| compound | symmetry | case | theory | remark | result | experiment |
|---|---|---|---|---|---|---|
| SRO | I4/mcm | +2.25% biaxial strain in the (001) plane | DFT-PBEsol | - | electronic density of states near the Fermi level (within about 0.2 eV) 0.763 states/eV per atom; spin polarization near the Fermi level -25.86 %; maximum spin magnetic moment on a single atom 0.456 Bohr magnetons; E_strained − E_unstrained 9.222 meV per atom; average in-plane normal stress (+ tensile, − compressive) 3.185 GPa | unstrained SrRuO3 (perovskite, Pnma): ordered moment = 1.4 μB (for Ru, neutron diffraction) |
| PtAg3 | Cmmm | - | PW91 | - | electronic density of states near the Fermi level (within about 0.2 eV) 0.322 states/eV per atom; average band velocity magnitude at EF 10.01 10⁵ m/s | - |
| SnPbGe2 | R3m | +1% uniaxial strain along [0001], other dimensions held | RPBE | - | electronic density of states near the Fermi level (within about 0.2 eV) 0.149 states/eV per atom; E_strained − E_unstrained 0.747 meV per atom; σ (uniaxial, tension positive) 0.685 GPa | - |
| KCu4Se3 | P4/mmm | - | PW91 | - | electronic density of states near the Fermi level (within about 0.2 eV) 0.386 states/eV per atom | - |
| Hf2NbN3 | I4/mmm | +1.2% uniaxial strain along [001] | DFT-r2SCAN | - | electronic density of states near the Fermi level (within about 0.2 eV) 0.293 states/eV per atom; E_strained − E_unstrained 2.446 meV per atom; σ (uniaxial, tension positive) 5.976 GPa | - |
| FeCoMn2 | F-43m | - | DFT-PBE | - | electronic density of states near the Fermi level (within about 0.2 eV) 1.022 states/eV per atom; average band velocity magnitude at EF 1.838 10⁵ m/s; spin polarization near the Fermi level 66.55 %; maximum spin magnetic moment on a single atom 2.583 Bohr magnetons | - |
| Nb2CAs MAX phase | - | - | DFT (LDA) | - | electronic density of states near the Fermi level (within about 0.2 eV) 0.355 states/eV per atom | - |
| diamond cubic tin | - | - | DFT-PBE | - | electronic density of states near the Fermi level (within about 0.2 eV) 0.080 states/eV per atom; modulus of rigidity (Hill average) 20.68 GPa; Hill-averaged Young's modulus 52.07 GPa; C11 55.59 GPa; C12 26.27 GPa; C44 26.03 GPa | C11 = 70 GPa (inelastic neutron scattering data), C12 = 29.3 GPa (gray tin), C44 = 36 GPa (gray tin (α), single crystal); Sn (I41/amd): shear modulus = 20.8 GPa (polycrystal, rolled); Sn (tetragonal (white tin), I41/amd): Young's modulus = 53 GPa |
| CoFe | Cmmm | at 2 GPa | DFT-PBE | - | electronic density of states near the Fermi level (within about 0.2 eV) 0.757 states/eV per atom; average band velocity magnitude at EF 4.092 10⁵ m/s; spin polarization near the Fermi level -59.73 %; maximum spin magnetic moment on a single atom 2.658 Bohr magnetons | CoFe (CuZn type, Pm-3m) at ambient pressure: ordered moment = 3 μB (for Fe, ordered state) |
| CoCu2Al2 | R3m | +2% biaxial strain in the (0001) plane | MS2 | - | electronic density of states near the Fermi level (within about 0.2 eV) 0.530 states/eV per atom; spin polarization near the Fermi level -26.88 %; maximum spin magnetic moment on a single atom 1.596 Bohr magnetons | - |
| IrPdSi2 | Pmn21 | - | DFT-r2SCAN | - | electronic density of states near the Fermi level (within about 0.2 eV) 0.165 states/eV per atom | - |
| HfZrW2Mo2 | Imm2 | +0.75% biaxial strain in the (001) plane | vdW-DF-C09 | - | electronic density of states near the Fermi level (within about 0.2 eV) 0.494 states/eV per atom; E_strained − E_unstrained 1.854 meV per atom; average in-plane normal stress (+ tensile, − compressive) 2.152 GPa | - |
| Lu3ZrS4 | Pm-3m | - | DFT-r2SCAN | doubtful | electronic density of states near the Fermi level (within about 0.2 eV) 0.553 states/eV per atom | - |
| In3B5C | Amm2 | - | revPBE | - | electronic density of states near the Fermi level (within about 0.2 eV) 0.218 states/eV per atom | - |
| In5Bi3 | R3m | - | DFT-PBE | - | electronic density of states near the Fermi level (within about 0.2 eV) 0.492 states/eV per atom | - |
| MoReS4 | - | two-dimensional (2D) nanosheet | DFT-PBEsol | - | electronic density of states near the Fermi level (within about 0.2 eV) 0.491 states/eV per atom | - |
| Na2ScBiSb | P4/nmm | - | DFT-PBEsol | - | electronic density of states near the Fermi level (within about 0.2 eV) 0.812 states/eV per atom | - |
| molybdenum phosphide | P63/mmc | - | DFT-PBE | - | electronic density of states near the Fermi level (within about 0.2 eV) 0.449 states/eV per atom; average band velocity magnitude at EF 5.751 10⁵ m/s | - |
| cesium-I | - | - | MS2 | - | electronic density of states near the Fermi level (within about 0.2 eV) 1.238 states/eV per atom; average band velocity magnitude at EF 5.745 10⁵ m/s | - |
| MoAl2 | P4/mmm | -0.75% biaxial strain in the (001) plane | DFT-r2SCAN | - | electronic density of states near the Fermi level (within about 0.2 eV) 0.461 states/eV per atom; average band velocity magnitude at EF 4.523 10⁵ m/s; E_strained − E_unstrained 1.383 meV per atom; average in-plane normal stress (+ tensile, − compressive) -1.603 GPa | - |
| TiTaVSi6 | P2 | - | vdW-DF-cx | - | electronic density of states near the Fermi level (within about 0.2 eV) 0.291 states/eV per atom | - |
| CdBi2 | I4122 | - | revPBE | doubtful | electronic density of states near the Fermi level (within about 0.2 eV) 0.109 states/eV per atom | - |
| magnesium tin nitride | P-6m2 | - | MS2 | doubtful | electronic density of states near the Fermi level (within about 0.2 eV) 0.036 states/eV per atom | - |
| AgTe | Fm-3m | - | SCAN | - | electronic density of states near the Fermi level (within about 0.2 eV) 0.527 states/eV per atom; average band velocity magnitude at EF 9.433 10⁵ m/s | - |
| InNaO | P4/mmm | -1.5% biaxial strain in the (001) plane | DFT-PBE | - | electronic density of states near the Fermi level (within about 0.2 eV) 0.220 states/eV per atom; average band velocity magnitude at EF 5.429 10⁵ m/s; E_strained − E_unstrained 2.305 meV per atom; average in-plane normal stress (+ tensile, − compressive) -1.291 GPa | - |
| PdZnAl4 | I422 | +1.2% biaxial strain in the (100) plane | DFT (LDA) | - | electronic density of states near the Fermi level (within about 0.2 eV) 0.369 states/eV per atom | - |
| HfWC2 | Pmm2 | on the lattice of TaWC2 | revTPSS | - | electronic density of states near the Fermi level (within about 0.2 eV) 0.709 states/eV per atom; average band velocity magnitude at EF 3.226 10⁵ m/s | - |
| LiScNbS4 | P2/m | - | DFT-PBEsol | - | electronic density of states near the Fermi level (within about 0.2 eV) 0.315 states/eV per atom | - |
| TiMoTe4 | P-6m2 | +1.5% shear strain between [1-100] and [11-20] | DFT-r2SCAN | - | electronic density of states near the Fermi level (within about 0.2 eV) 0.233 states/eV per atom | - |
| TaNbCo4 | F-43m | no spin | DFT (LDA) | - | electronic density of states near the Fermi level (within about 0.2 eV) 1.540 states/eV per atom; ΔE vs. the FM-initialized calculation 0.00 meV per Co atom | - |
| ZrWN2 | P4/mmm | - | DFT-PBE | - | electronic density of states near the Fermi level (within about 0.2 eV) 0.557 states/eV per atom; average band velocity magnitude at EF 6.078 10⁵ m/s | - |
| MoReS3Se | P3m1 | +3% biaxial strain in the (0001) plane, other dimensions held | PBE+D3(BJ) | - | electronic density of states near the Fermi level (within about 0.2 eV) 0.589 states/eV per atom; E_strained − E_unstrained 18.27 meV per atom; average in-plane normal stress (+ tensile, − compressive) 5.023 GPa | - |